First-principles data

Within optB88-vdW, NbMoS3Se in P3m1 is found to have an electronic density of states near the Fermi level (within about 0.2 eV) of 0.475 states/eV per atom.

Within SCAN, an isolated sheet of GeSc₂Te₄ (uniaxial strain of +1.6% parallel to the shortest primitive vector) is found to have a computed Eg^dir of 1.257 eV.

Within rVV10, Ga₂NP in P3̄m1, #164 (at p = 4.5 GPa) is found to have a relative volume variation of -9.396 %.

Within r2SCAN meta-GGA, PbSrSn₂O₆ in Fm3̄m, #225 is found to have a volume of 13.5 A^3/atom.

Within LDA+SOC, KSb2 in Fd-3m (on the lattice of KBi2) (remark: doubtful) is found to have an electronic density of states near the Fermi level (within about 0.2 eV) of 0.730 states/eV per atom.

Within LAK, La2RuAlO6 in P4/mmm is found to have an electronic density of states near the Fermi level (within about 0.2 eV) of 0.357 states/eV per atom.

Sn2HfS6 in P-3m1 was studied in DFT-LDA, where its volume equals 21.4 A^3/atom.

O3-NaCoO₂ was studied in PBE+U (remark: without LO-TO splitting), where its top zone-centre optical mode equals 585 cm⁻¹. In experiments on it, the highest zone-centre phonon is 586 cm⁻¹ (powder, Raman scattering).

Within SevenNet-l3i5+D3(BJ) (machine-learned potential), ordered SrZr₀.₅Ti₀.₅O₃ in Amm2, #38 (at p = 6 GPa) is found to have a volume of 13.0 A^3/atom.

CuAl2-type CrSb₂ (ferromagnetic configuration) was studied in MS2, where its net magnetic moment μ equals 0.83 μ_B/atom. In experiments on CrSb2 (I4/mcm), the saturation moment per atom is 0.4 μB (saturation moment).

r-BN was studied in r2SCAN+rVV10, where its volume equals 8.8 A^3/atom. Measurements on BN (F-43m) find a volume of 5.91 Å³/atom (diffraction).

Within r2SCAN meta-GGA, RbTiSSe in Pmm2, #25 (remark: doubtful: it includes the strain energy of another functional's geometry) is found to have a formation energy from the elements of -1.25 eV atom⁻¹.

Within DFT (PBEsol), L10 FeNi in P4/mmm (+1% biaxial strain in the (001) plane) (remark: doubtful) is found to have an elastic strain energy of 1.410 meV per atom.

HfTiWN3 in P3m1 was studied in PET-OMAD-S (machine-learned potential), where its frequency of the lowest Γ-point optical mode (negative values denote imaginary frequencies) equals 101.9 cm⁻¹.

Within r2SCAN meta-GGA, LiCdF₃ in Pm3̄m, #221 (remark: doubtful) is found to have a hole effective mass (harmonic mean over directions) of 0.971 m_0.

ZrNiH₂ in Cmmm, #65 was studied in PET-OMat-S (machine-learned potential), where its bulk modulus equals 143 GPa.

FePtPdNi in Pmmm, #47 (-1% uniaxial strain parallel to [010]) was studied in EAM (force field), where its volume equals 12.9 A^3/atom.

Within DFT (PBE), Lu₂Co₁₂Ge₇ in P6̄, #174 is found to have a highest spin moment of any atom of 0.560 μB.

Within DFT (PBEsol), NaCrO₂ in C2/m, #12 (at p = 12 GPa) is found to have a lattice parameter a of 4.899 Å, a unit-cell parameter b of 2.922 Å, a lattice parameter c of 5.447 Å, a crystallographic density Dx of 4.803 g/cm3, an average nearest-neighbor distance ⟨dNN⟩ of 2.039 Å and a shortest O–X distance (X in the first shell) of 1.971 Å.

Within DFT (PBEsol), Ta₂W₂CN₃ in Imm2, #44 (+2.4% uniaxial strain parallel to [100]) is found to have an electronic density of states near the Fermi level (within about 0.2 eV) of 0.248 states/eV per atom, an elastic strain energy of 10.86 meV per atom and a uniaxial stress (tension positive) of 13.90 GPa.

Within HSE06@PBE, Zn₃Te₂S in Cmc2₁, #36 is found to have a computed Eg^dir of 2.412 eV.

BaZrO₂Se in P4/mmm, #123 was studied in MACE-MPA-0 (machine-learned potential), where its volume equals 20.3 A^3/atom.

vacancy-ordered double perovskite Cs₂TeCl₆ in Fm3̄m, #225 (biaxial ε∥ = +1%, (001) plane) was studied in r2SCAN meta-GGA, where its conduction-band effective mass equals 0.69 m_0.

ordered In₀.₂₅Sc₀.₅Al₀.₂₅N in P3m1, #156 was studied in optB88-vdW, where its volume equals 13.9 A^3/atom.